Calculated properties

Crystal & Symmetry & System & Theory & Remark & Result & measured \\
\hline
ZnCa$_{4}$O$_{5}$ & No. 79 & - & r2SCAN+rVV10 & - & cell volume per atom 12.9 Å³ per atom & - \\
Mg$_{6}$GeO$_{8}$ & No. 225 & - & HSE & - & calculated minimum direct band gap 6.18 eV; bandgap calculated with spin–orbit coupling (SOC) 6.17 eV & - \\
V$_{2}$CuO$_{6}$ & No. 2 & element: Cu & PBEsol+U+V & - & average Hubbard interaction ⟨U⟩ by the linear-response (LR) method 10.05 eV; metal–ligand Hubbard ⟨V⟩ (LR) 1.52 eV; d character of the VBM (PBEsol+U+V) 5 % & - \\
zinc-blende CdTe & F-43m & - & HSE & - & calculated minimum direct band gap 1.49 eV; bandgap calculated with spin–orbit coupling (SOC) 1.19 eV; density 5.61 g/cm3; energy above the convex hull of competing phases -357 meV atom⁻¹ & band gap = 1.44 eV (298 K), band gap = 1.5 eV (bulk), density = 5.86 g/cm³ (cubic) \\
Gd$_{2}$SiO$_{5}$ & No. 14 & (10$\bar{1}$) face & r²SCAN & - & surface energy σ 0.87 J/m2 & - \\
Ba2Bi2O5 & P21/c & (100) surface & r2SCAN+rVV10 & - & semilocal EA 2.76 eV; IE (semilocal DFT) 4.94 eV & - \\
CuTlTe & No. 187 & (0001) face & r2SCAN+rVV10 & - & E$_{vac}$ − E$_{F}$ 3.49 eV & - \\
L12 MnPt3 & Pm-3m & (111) surface & r²SCAN & on (111), C next to Mn, H to Mn and Pt & kinetic barrier to dissociation of surface-bound CH$_{4}$ with the r2SCAN meta-GGA 1.35 eV; r2SCAN activation energy for CH$_{4}$ dissociation from the gas phase 1.274 eV; CH$_{4}$ dissociation TS energy (r2SCAN) 1.27 eV & - \\
ZrBaO$_{3}$ & No. 140 & - & HSE & - & cell volume per atom 14.7 Å³ per atom & ZrBaO3 (Pm-3m): volume = 14.73 Å³/atom (diffraction) \\
MgSrO$_{2}$ & No. 152 & - & HSE & - & calculated energy gap 4.79 eV & - \\
PbNiB$_{2}$O$_{6}$ & No. 148 & - & r2SCAN+U+rVV10 & - & bulk modulus B$_{0}$ 162 GPa & - \\
Hg$_{4}$MgTe$_{5}$ & No. 82 & - & the study of doping limits (r2SCAN+rVV10, against HSE06's band edges) & - & p-type doping limit above the VBM -0.08 eV; depth of the n-type pinning level below the bottom of the conduction band -0.27 eV; lower of the n-type and p-type doping limits -0.27 eV & - \\
zircon-type TmAsO$_{4}$ & - & - & r²SCAN & - & density 6.77 g/cm3; energy above the convex hull of competing phases -278 meV atom⁻¹ & - \\
GaBe$_{2}$CuTe$_{4}$ & No. 82 & (110) face & r²SCAN & - & surface energy σ 0.48 J/m2 & - \\
BiYOSe$_{2}$ & No. 129 & - & r2SCAN+D4 & - & magnetic moment per atom 0.00 Bohr magnetons per atom & - \\
Al$_{2}$Ca$_{2}$SrO$_{6}$ & No. 166 & - & r2SCAN+rVV10 & - & calculated minimum direct band gap 4.02 eV & - \\
Ta$_{2}$ZrC$_{2}$ & No. 166 & (01$\bar{1}$5) face & r²SCAN & - & surface energy σ 2.23 J/m2 & - \\
Ba3Sc(CO3)F7 & Cmcm & - & HSE & - & calculated energy gap 7.17 eV & - \\
Co2AlSi2 & P-3m1 & (0001) surface, no spin & r²SCAN & - & E$_{vac}$ − E$_{F}$ 5.07 eV & - \\
PtFeSb$_{4}$ & No. 14 & (21$\bar{1}$) face & r²SCAN & - & surface energy σ 0.90 J/m2 & - \\
MoZr$_{15}$O$_{32}$ & No. 1 & - & r²SCAN & the magnetic order is undecided & largest atomic magnetic moment 1.08 μB; magnetization 0.04 T; energy of the lowest non-ferromagnetic order relative to the ferromagnetic state 0.0 meV per magnetic atom & - \\
WSr$_{3}$O$_{6}$ & No. 9 & - & HSE & - & calculated energy gap 4.64 eV & - \\
CdCaO$_{2}$ & No. 62 & (011) face & r²SCAN & perhaps lowered by a distortion & surface energy σ 1.07 J/m2 & - \\
BaSm$_{2}$FeTe$_{5}$ & No. 140 & (102) facet & r²SCAN & on (102), C next to Fe, O to Ba, Fe and Sm & r2SCAN energy of CO$_{2}$ fragments coadsorbed on neighboring sites -1.03 eV; CO$_{2}$ dissociation TS energy (r2SCAN) 0.84 eV & - \\